Q: What does HSE06 give for La5O12Si2 (C2/m)?
A: The volume is 14 Å³/atom.

Q: What does PET-MAD-S 1.6 (machine-learned potential) give for ZrPd2Sb (zirconium palladium antimonide) (P6_3/mmc)?
A: The volume is 19 Å³/atom.

Q: What does PBEsol give for intermetallic RhNiCu2 (I-4m2)?
A: The volume is 12 Å³/atom.

Task: estimate the r²SCAN result for Fe4Pt3Pd (P-1).
Answer: volume 14 Å³/atom

Task: estimate the HSE06 result for intermetallic V4CrRh (P2/m).
Answer: volume 13 Å³/atom

Task: estimate the MS-B86bl result for BaInGaO4 (barium indium gallium oxide) (Imma).
Answer: volume 15 Å³/atom

Task: estimate the GAM result for L12 FePt3.
Answer: volume 15 Å³/atom
When it is measured, the volume is 14.42 Å³/atom (diffraction).

Task: estimate the r²SCAN result for Mg4La4BiSb3O2 (Amm2).
Answer: volume 24 Å³/atom

Task: estimate the PBEsol result for intermetallic CoNi3 (P4/mmm).
Answer: volume 10 Å³/atom

Task: estimate the MACE-MPA-0 (machine-learned potential) result for La2Mg2N2OS (Pm).
Answer: volume 19 Å³/atom

Q: What does PBEsol give for intermetallic Ta2Mn3Ni (P6_3/mmc)?
A: The volume is 13 Å³/atom.

Q: What does PBEsol give for HfTi2Ge2 (P4/mbm)?
A: The volume is 16 Å³/atom.

Q: What does r²SCAN give for GeLaPRu2 (I4mm)?
A: The volume is 18 Å³/atom.

Task: estimate the rev-vdW-DF2 result for γ′-GaSe.
Answer: volume 25 Å³/atom
In experiments on GaSe (P63/mmc), the volume is 24.13 Å³/atom (diffraction).

Task: estimate the HSE06 result for F8SiZn2 (C2/m).
Answer: volume 11 Å³/atom

Q: What does r²SCAN-L give for intermetallic Sr2PtAuAl12 (I4/mmm)?
A: The volume is 20 Å³/atom.

Task: estimate the MACE-MPA-0+D3(BJ) (machine-learned potential) result for LuScTa2O8 (lutetium scandium tantalum oxide) (P2).
Answer: volume 12 Å³/atom

Task: estimate the PBEsol result for Cs3H2F (I4/mmm).
Answer: volume 29 Å³/atom

Task: estimate the HSE06 result for fergusonite LuNbO4.
Answer: volume 12 Å³/atom

Task: estimate the r²SCAN result for Sn2BiSbTe5 (Cm).
Answer: volume 35 Å³/atom

Q: What does r²SCAN give for Sc2Al3Ge2 (C2/m)?
A: The volume is 18 Å³/atom.

Q: What does PBEsol give for Al3Ge2La2LuNi (Amm2)?
A: The volume is 20 Å³/atom.

Q: What does MS2 give for Al6AsP5 (R3)?
A: The volume is 21 Å³/atom.

Q: What does PET-MAD-S 1.6 (machine-learned potential) give for Cd6S5Te (C2)?
A: The volume is 27 Å³/atom.

Task: estimate the HSE06 result for Mg2Se4Si (Fd-3m).
Answer: volume 22 Å³/atom

Q: What does r²SCAN give for Au4Ag4Sn (I4/mmm)?
A: The volume is 18 Å³/atom.

Q: What does r²SCAN give for intermetallic IrCo2Ni (P-6m2)?
A: The volume is 12 Å³/atom.

Q: What does MACE-MPA-0 (machine-learned potential) give for LiCdInSe3 (lithium cadmium indium selenide) (P1)?
A: The volume is 28 Å³/atom.

Q: What does r²SCAN give for intermetallic Sc2Pd2Ga (Immm)?
A: The volume is 18 Å³/atom.

Q: What does MACE-MPA-0 (machine-learned potential) give for intermetallic Mn3Fe9Co2Ni (Cm)?
A: The volume is 11 Å³/atom.

Task: estimate the r²SCAN+D3(BJ) result for TiRuIr2O8 (titanium ruthenium iridium oxide) (Imm2).
Answer: volume 10 Å³/atom

Q: What does r²SCAN+D3(BJ) give for ZrSe2 (R-3m)?
A: The volume is 26 Å³/atom.